Calculated properties

With r2SCAN+U, harmonic, we obtain for Ba2SrMoO6 [P21/c] (element: Sr) a minimum Γ-point optical phonon frequency using r2SCAN with a Hubbard U correction (imaginary modes negative) of 43 cm-1, a highest zone-centre mode frequency from r²SCAN+U, neglecting LO–TO splitting of 781 cm-1, a lowest phonon frequency at cell-doubling wave vectors (r2SCAN+U, negative if imaginary) of 32 cm-1, a r2SCAN+U most negative phonon frequency (0 if no imaginary modes) of 0 cm-1, a maximum phonon frequency (r2SCAN+U) of 781 cm-1 and a ⟨ω_ph⟩ (r2SCAN+U) of 278 cm-1.
With harmonic phonons (r2SCAN+U, with PBEsol+U's Born charges), we obtain for MnO2 [Pa-3] a minimum Γ-point optical phonon frequency using r2SCAN with a Hubbard U correction (imaginary modes negative) of 211 cm-1, a highest zone-centre mode frequency from r²SCAN+U, neglecting LO–TO splitting of 663 cm-1, a lowest phonon frequency at cell-doubling wave vectors (r2SCAN+U, negative if imaginary) of 151 cm-1, a r2SCAN+U most negative phonon frequency (0 if no imaginary modes) of 0 cm-1, a maximum phonon frequency (r2SCAN+U) of 689 cm-1 and a ⟨ω_ph⟩ (r2SCAN+U) of 435 cm-1. In experiments on MnO2 (lambda, delithiated spinel, Fd-3m), the highest zone-centre phonon is 640 cm⁻¹ (powder, ex situ Raman mapping).
With r2SCAN+U, harmonic, we obtain for delafossite copper gallium oxide [No. 166] a minimum Γ-point optical phonon frequency using r2SCAN with a Hubbard U correction (imaginary modes negative) of 125 cm-1, a highest zone-centre mode frequency from r²SCAN+U, neglecting LO–TO splitting of 722 cm-1, a lowest phonon frequency at cell-doubling wave vectors (r2SCAN+U, negative if imaginary) of 49 cm-1, a r2SCAN+U most negative phonon frequency (0 if no imaginary modes) of 0 cm-1, a maximum phonon frequency (r2SCAN+U) of 765 cm-1 and a ⟨ω_ph⟩ (r2SCAN+U) of 349 cm-1. As measured, it has a highest zone-centre phonon of 729 cm⁻¹ (rhombohedral delafossite, Raman spectroscopy).
Calculations on delafossite copper indium oxide [No. 166] with r2SCAN+U, harmonic yield a minimum Γ-point optical phonon frequency using r2SCAN with a Hubbard U correction (imaginary modes negative) of 121 cm-1, a highest zone-centre mode frequency from r²SCAN+U, neglecting LO–TO splitting of 665 cm-1, a lowest phonon frequency at cell-doubling wave vectors (r2SCAN+U, negative if imaginary) of 35 cm-1, a r2SCAN+U most negative phonon frequency (0 if no imaginary modes) of 0 cm-1, a maximum phonon frequency (r2SCAN+U) of 721 cm-1 and a ⟨ω_ph⟩ (r2SCAN+U) of 310 cm-1. In experiments on it, the highest zone-centre phonon is 678 cm⁻¹ (3-layer polytype, powder, Raman).
With harmonic phonons (r2SCAN+U+rVV10, with PBEsol+U's Born charges), we obtain for orthorhombic copper germanate a minimum Γ-point optical phonon frequency using r2SCAN with a Hubbard U correction (imaginary modes negative) of 58 cm-1, a ⟨ω_ph⟩ (r2SCAN+U) of 394 cm-1, a maximum phonon frequency (r2SCAN+U) of 882 cm-1, a zero-point energy (r2SCAN+U) of 73.3 meV per atom and a harmonic volumetric heat capacity at 298 K (dispersion-corrected r2SCAN+U) of 2.59 MJ/(m³·K).
Calculations on Th2NpO6 [No. 164] with harmonic phonons (r2SCAN+U, with PBEsol+U's Born charges) yield a minimum Γ-point optical phonon frequency using r2SCAN with a Hubbard U correction (imaginary modes negative) of 85 cm-1, a highest zone-centre mode frequency from r²SCAN+U, neglecting LO–TO splitting of 560 cm-1, a lowest phonon frequency at cell-doubling wave vectors (r2SCAN+U, negative if imaginary) of 53 cm-1, a r2SCAN+U most negative phonon frequency (0 if no imaginary modes) of 0 cm-1, a maximum phonon frequency (r2SCAN+U) of 596 cm-1 and a ⟨ω_ph⟩ (r2SCAN+U) of 298 cm-1.
With harmonic phonons (r2SCAN+U+rVV10, with PBEsol+U's Born charges), we obtain for Cs2MnZrTa2O6F6 [No. 12] a minimum Γ-point optical phonon frequency using r2SCAN with a Hubbard U correction (imaginary modes negative) of -55 cm-1, a highest zone-centre mode frequency from r²SCAN+U, neglecting LO–TO splitting of 930 cm-1, a lowest phonon frequency at cell-doubling wave vectors (r2SCAN+U, negative if imaginary) of -50 cm-1, a r2SCAN+U most negative phonon frequency (0 if no imaginary modes) of -55 cm-1 and a maximum phonon frequency (r2SCAN+U) of 933 cm-1.
Calculations on double perovskite CaFeTi2O6 (element: Fe) with harmonic phonons (r2SCAN+U, with PBEsol+U's Born charges) yield a minimum Γ-point optical phonon frequency using r2SCAN with a Hubbard U correction (imaginary modes negative) of -54 cm-1, a highest zone-centre mode frequency from r²SCAN+U, neglecting LO–TO splitting of 777 cm-1, a lowest phonon frequency at cell-doubling wave vectors (r2SCAN+U, negative if imaginary) of -34 cm-1, a r2SCAN+U most negative phonon frequency (0 if no imaginary modes) of -54 cm-1 and a maximum phonon frequency (r2SCAN+U) of 777 cm-1.
Calculations on Bi3Co2NbO9 [No. 14] with harmonic phonons (r2SCAN+U, with PBEsol+U's Born charges) yield a minimum Γ-point optical phonon frequency using r2SCAN with a Hubbard U correction (imaginary modes negative) of -45 cm-1, a highest zone-centre mode frequency from r²SCAN+U, neglecting LO–TO splitting of 729 cm-1, a lowest phonon frequency at cell-doubling wave vectors (r2SCAN+U, negative if imaginary) of -28 cm-1, a r2SCAN+U most negative phonon frequency (0 if no imaginary modes) of -45 cm-1 and a maximum phonon frequency (r2SCAN+U) of 729 cm-1.
Calculations on CaV2O4 [No. 14] with harmonic phonons (r2SCAN+U, with PBEsol+U's Born charges) yield a minimum Γ-point optical phonon frequency using r2SCAN with a Hubbard U correction (imaginary modes negative) of 120 cm-1, a ⟨ω_ph⟩ (r2SCAN+U) of 370 cm-1, a zero-point energy (r2SCAN+U) of 68.9 meV per atom and a maximum phonon frequency (r2SCAN+U) of 689 cm-1.
Calculations on LiBeCr(PO4)2 [P3] with harmonic phonons (r2SCAN+U, with PBEsol+U's Born charges) yield a minimum Γ-point optical phonon frequency using r2SCAN with a Hubbard U correction (imaginary modes negative) of 160 cm-1, a highest zone-centre mode frequency from r²SCAN+U, neglecting LO–TO splitting of 1353 cm-1, a lowest phonon frequency at cell-doubling wave vectors (r2SCAN+U, negative if imaginary) of 74 cm-1, a r2SCAN+U most negative phonon frequency (0 if no imaginary modes) of 0 cm-1, a maximum phonon frequency (r2SCAN+U) of 1411 cm-1 and a ⟨ω_ph⟩ (r2SCAN+U) of 543 cm-1.
With harmonic phonons (r2SCAN+U, with PBEsol+U's Born charges), we obtain for FeV2O6 [C2/c] a minimum Γ-point optical phonon frequency using r2SCAN with a Hubbard U correction (imaginary modes negative) of -920 cm-1, a highest zone-centre mode frequency from r²SCAN+U, neglecting LO–TO splitting of 1005 cm-1, a lowest phonon frequency at cell-doubling wave vectors (r2SCAN+U, negative if imaginary) of -1231 cm-1, a r2SCAN+U most negative phonon frequency (0 if no imaginary modes) of -1231 cm-1 and a maximum phonon frequency (r2SCAN+U) of 1064 cm-1.
With harmonic phonons (r2SCAN+U, with PBEsol+U's Born charges), we obtain for Rb2NpO4 [No. 139] a minimum Γ-point optical phonon frequency using r2SCAN with a Hubbard U correction (imaginary modes negative) of 81 cm-1, a highest zone-centre mode frequency from r²SCAN+U, neglecting LO–TO splitting of 670 cm-1, a lowest phonon frequency at cell-doubling wave vectors (r2SCAN+U, negative if imaginary) of 22 cm-1, a r2SCAN+U most negative phonon frequency (0 if no imaginary modes) of 0 cm-1, a maximum phonon frequency (r2SCAN+U) of 764 cm-1 and a ⟨ω_ph⟩ (r2SCAN+U) of 247 cm-1.
With r2SCAN+U, harmonic, we obtain for LaCuO3 [No. 62] a minimum Γ-point optical phonon frequency using r2SCAN with a Hubbard U correction (imaginary modes negative) of 71 cm-1, a highest zone-centre mode frequency from r²SCAN+U, neglecting LO–TO splitting of 587 cm-1, a lowest phonon frequency at cell-doubling wave vectors (r2SCAN+U, negative if imaginary) of 53 cm-1, a r2SCAN+U most negative phonon frequency (0 if no imaginary modes) of 0 cm-1, a maximum phonon frequency (r2SCAN+U) of 611 cm-1 and a ⟨ω_ph⟩ (r2SCAN+U) of 311 cm-1.
Calculations on AlV3O6F2 [No. 51] with harmonic phonons (r2SCAN+U, with PBEsol+U's Born charges) yield a minimum Γ-point optical phonon frequency using r2SCAN with a Hubbard U correction (imaginary modes negative) of 73 cm-1, a highest zone-centre mode frequency from r²SCAN+U, neglecting LO–TO splitting of 883 cm-1, a lowest phonon frequency at cell-doubling wave vectors (r2SCAN+U, negative if imaginary) of 42 cm-1, a r2SCAN+U most negative phonon frequency (0 if no imaginary modes) of 0 cm-1, a maximum phonon frequency (r2SCAN+U) of 932 cm-1 and a ⟨ω_ph⟩ (r2SCAN+U) of 406 cm-1.
With r2SCAN+U, harmonic, we obtain for delafossite copper aluminum oxide [No. 166] (element: Cu) a minimum Γ-point optical phonon frequency using r2SCAN with a Hubbard U correction (imaginary modes negative) of 148 cm-1, a highest zone-centre mode frequency from r²SCAN+U, neglecting LO–TO splitting of 768 cm-1, a lowest phonon frequency at cell-doubling wave vectors (r2SCAN+U, negative if imaginary) of 71 cm-1, a r2SCAN+U most negative phonon frequency (0 if no imaginary modes) of 0 cm-1, a maximum phonon frequency (r2SCAN+U) of 880 cm-1 and a ⟨ω_ph⟩ (r2SCAN+U) of 418 cm-1. Experiment gives CuAlO2 (R-3m) a highest zone-centre phonon of 767 cm⁻¹ (delafossite, powder, Raman spectroscopy).